DFT results

A 2D sheet of BiSbTe$_3$ (R3m, #160) (3 layers) was studied in vdW-DF-cx (remark: doubtful), where its electron affinity equals 4.48 eV.
Experimentally, GeSe (Pnma) has an electron affinity of 4.27 eV (ionisation energy less the band gap). Within rev-vdW-DF2, a 2D sheet of alpha-germanium selenide (Pnma, #62) (2 layers) is found to have an electron affinity of 3.74 eV.
Within PBEsol, a 2D sheet of ordered In$_{0.5}$Ga$_{0.5}$Se is found to have an electron affinity of 4.04 eV.
Within PBEsol, ordered InP$_{0.5}$As$_{0.5}$ (110) (I$\bar{4}$2d, #122) (8.4 Å film) is found to have an electron affinity of 4.02 eV.
Within WC, ordered Ga$_{0.6}$Al$_{0.4}$P (11$\bar{2}$0) (R3m, #160) (5.8 Å film) is found to have an electron affinity of 4.96 eV.
As measured, GaSb (F-43m) has an electron affinity of 4.08 eV. The (11-20) surface of wurtzite GaSb (P63mc) (8.6 Å film) was studied in HSE06, where its electron affinity equals 3.64 eV.
The $\mathrm{Cl_{Se}}$ defect in a sheet of MoSSe (12.5% Cl) was studied in LDA, where its electron affinity equals 4.30 eV.
Within HSE06@PBE, ordered Mg$_{0.5}$Zn$_{0.5}$O (11$\bar{2}$0) (R3m, #160) (8.1 Å film) is found to have an electron affinity of 3.31 eV.
Within LDA, ordered Si$_{0.5}$Sn$_{0.5}$ (100) (Imm2, #44) (8.4 Å film, hydrogen-capped) is found to have an electron affinity of 3.42 eV.
In the lab, SnO2 (P42/mnm) shows an electron affinity of 4.3 eV. A (001) slab of cassiterite (tin dioxide) (6.4 Å film) was studied in PBE+D3, where its electron affinity equals 6.25 eV.
Within r²SCAN+D3(BJ)-ATM, the (001) surface of orthorhombic LaScO3 (Pnma) (5.6 Å film) is found to have an electron affinity of 1.84 eV.
The (010) surface of Cs2HfS3 (P21/m) (3.9 Å film) was studied in HSE06@PBE, where its electron affinity equals 1.59 eV.
Within r²SCAN, the (100) surface of HfSnO4 (Cmmm) (16.9 Å film) is found to have an electron affinity of 5.73 eV.
A (110) slab of hafnon (hafnium silicate) (11.6 Å film) was studied in PBE0@PBE, where its electron affinity equals 2.43 eV.
Within rev-vdW-DF2, a 2D sheet of GeTiO$_3$ (R$\bar{3}$, #148) (2 layers) is found to have an electron affinity of 4.12 eV.
In experiments on HfO2 (phase not stated), the electron affinity is 2.7 eV. Within revPBE, monoclinic hafnia (010) (P2$_1$/c, #14) (7.7 Å film) is found to have an electron affinity of 1.69 eV.